Q: What does rev-vdW-DF2 give for AlBN2 (space group Pmm2)?
A: The CBM effective mass is 0.46 m0.

Task: estimate the r2SCAN+rVV10 result for ZnSnO2 (space group P4mm).
Answer: CBM effective mass 0.50 m0

Task: estimate the LDA result for CSi5N8 (space group F-43m).
Answer: CBM effective mass 0.51 m0

Q: What does GFN1-xTB (tight binding) give for W4S3Se4Te (space group Cm) (+1.6% uniaxial strain along [010]) (remark: doubtful: it relaxed to a cell whose proportions differ from the given one's by over 8%)?
A: The CBM effective mass is 0.69 m0.

Q: What does PBEsol give for SnSi4C5 (space group Cm)?
A: The CBM effective mass is 0.29 m0.

Q: What does PBE+D3 give for KLaSn2O6 (potassium lanthanum tin oxide) (space group I-42m) ((001) biaxial strain, ε = -2.25%)?
A: The CBM effective mass is 0.33 m0.

Task: estimate the PBE+D3(BJ) result for In3Se2S (space group Cm).
Answer: CBM effective mass 0.09 m0

Q: What does PBE give for Mg2HfZrO6 (magnesium hafnium zirconium oxide) (space group P4/mmm)?
A: The CBM effective mass is 0.24 m0.

Task: estimate the PBE result for ScGe2SbS5 (space group P3m1) (remark: doubtful).
Answer: CBM effective mass 0.76 m0

Task: estimate the PBE result for LiTaN2 (lithium tantalum nitride) (space group R-3m).
Answer: CBM effective mass 0.68 m0

Q: What does PBEsol give for InGa2Al2As5 (indium gallium aluminum arsenide) (space group Cm) (uniaxial ε_[010] = +2%, ε⊥ = 0)?
A: The CBM effective mass is 0.03 m0.

Q: What does PBEsol give for HfTi3O8 (hafnium titanium oxide) (space group I-42m) (remark: doubtful)?
A: The CBM effective mass is 1.15 m0.

Q: What does PBEsol give for CsPd2O3 (cesium palladium oxide) (space group R-3m)?
A: The CBM effective mass is 3.59 m0.

Q: What does PBE give for lithium orthotellurate (Li6TeO6) (space group R-3) ((0001) plane strained biaxially by +3.6%, remaining dimensions unchanged)?
A: The CBM effective mass is 0.69 m0.

Q: What does PBE give for YAl2GaN4 (space group Cmmm) (remark: doubtful)?
A: The CBM effective mass is 0.21 m0.

Task: estimate the PBEsol result for Al5InGa2Sb2As6 (space group Pm).
Answer: CBM effective mass 0.07 m0

Q: What does LDA give for TiSnSi2O8 (space group C2) (on the lattice of SnSi2GeO8)?
A: The CBM effective mass is 0.77 m0.

Q: What does r2SCAN give for InScSi2O7 (space group C2)?
A: The CBM effective mass is 0.55 m0.

Task: estimate the r2SCAN+D3(BJ) result for InGa3S4 (indium gallium sulfide) (space group P3m1) (remark: doubtful).
Answer: CBM effective mass 0.53 m0

Task: estimate the mBJ result for wurtz-stannite Li2CdSnS4.
Answer: CBM effective mass 0.42 m0

Task: estimate the PBEsol result for indium vanadate (InVO4) (space group Cmmm).
Answer: CBM effective mass 0.82 m0

Q: What does PBE give for rubidium molybdate (Rb2MoO4) (space group C2/m) (remark: doubtful)?
A: The CBM effective mass is 2.09 m0.

Q: What does PBE give for cubic perovskite strontium stannate?
A: The CBM effective mass is 0.21 m0.

Q: What does PBEsol give for Mg2HfTiO6 (magnesium hafnium titanium oxide) (space group I4/m)?
A: The CBM effective mass is 0.35 m0.

Q: What does PBEsol give for a free-standing 2D crystal of TaNbSe2S2I4 (remark: doubtful)?
A: The CBM effective mass is 0.95 m0.

Task: estimate the vdW-DF-cx+U result for CdZnO2 (cadmium zinc oxide) (space group R3m) (remark: doubtful: the gap is so narrow that the bands may be inverted).
Answer: CBM effective mass 0.07 m0

When unstrained GaN (P63mc) is measured, the electron mass is 0.22 m_e (300 K, experimental literature value).
Task: estimate the PBE result for wurtzite gallium(III) nitride (uniaxial strain ε = +1% along [11-20]).
Answer: CBM effective mass 0.15 m0

Task: estimate the rev-vdW-DF2 result for TeI2 (space group P42/mnm).
Answer: CBM effective mass 0.42 m0

Task: estimate the r2SCAN result for Sn3Si5 (space group P-43m) (at 2 GPa) (remark: doubtful).
Answer: CBM effective mass 0.30 m0

Task: estimate the PBEsol result for Ga2AlAs3 (space group Imm2).
Answer: CBM effective mass 0.06 m0

Q: What does PBEsol give for InGa2Al3Sb6 (indium gallium aluminum antimonide) (space group Pm)?
A: The CBM effective mass is 0.04 m0.

Task: estimate the LDA result for PbAl2S4 (space group Cccm) (+2% biaxial strain in the (001) plane, other dimensions held).
Answer: CBM effective mass 0.54 m0